How well do first-principles methods describe S (C2/c)?

Density: expt.: 2.103 g/cm³ (S10, 163 K) | calculated: rev-vdW-DF2 2.206 g/cm³; HSE06+D3 1.966 g/cm³
Volume: expt.: 25.31 Å³/atom (163 K, diffraction) | calculated: SevenNet-0+D3(BJ) (machine-learned potential) 26.2 Å³/atom; PBEsol+D3(BJ) 21.43 Å³/atom; DFT-LDA 21.64 Å³/atom; HSE06+D3 27.06 Å³/atom; r2SCAN+D3(BJ) 24.53 Å³/atom; rev-vdW-DF2 24.13 Å³/atom